Compound	Space group	Case	Theory	Volume per atom [A^3/atom]	observed
ScInGa2O6	R3, no. 146	pressure: 3 GPa	DFT-PBEsol	10.7	-
Cs2RbTaO8	I-42m	+2% biaxial strain in the (001) plane	SevenNet-0 (machine-learned potential)	19.7	-
Zr3TiS8	P-43m, no. 215	-	DFT-PBEsol	19.5	-
GeSi5	Pmma, no. 51	pressure: 3 GPa	DFT-PBE	20.3	-
CoCuGaSb	Pmc21, no. 26	-1% equibiaxial strain in (001)	DFT-PBEsol	15.0	-
TaNbAsP	Imm2, no. 44	-	DFT-PBE	16.8	-
In5AlP6	P-4m2, no. 115	pressure: 6 GPa	DFT-PBEsol	22.8	-
Ti2N2S	Cmc21, no. 36	pressure: 8 GPa	PET-MAD-S 1.6 (machine-learned potential)	14.7	-
YIn4N5	I4/mmm	-	AM05	13.2	-
BaHfTi2O7	Imma, no. 74	pressure: 12 GPa	r2SCAN+rVV10	11.5	-
Pr2CuS4	I4/mmm, no. 139	pressure: 1 GPa	DFT-PBEsol	19.9	-
Mg2CdZnS4	P3m1, no. 156	-	PET-OMAD-S+D3(BJ) (machine-learned potential)	21.6	-
Pb2In	I4/mmm, no. 139	-	PET-MAD-S 1.6 (machine-learned potential)	29.8	-
zeta phase FeZn13	-	+1.5% equibiaxial strain in (001)	CHGNet 0.3.0 (machine-learned potential)	14.8	unstrained FeZn13 (C2/m): volume 14.66 Å³/atom (293 K, diffraction)
orthorhombic lanthanum orthotantalate	-	-	SevenNet-l3i5 (machine-learned potential)	14.1	volume 13.72 Å³/atom (diffraction)
W2MoGeSi5	Cm, no. 8	+1% equibiaxial strain in (001)	PET-OMAD-S (machine-learned potential)	13.8	-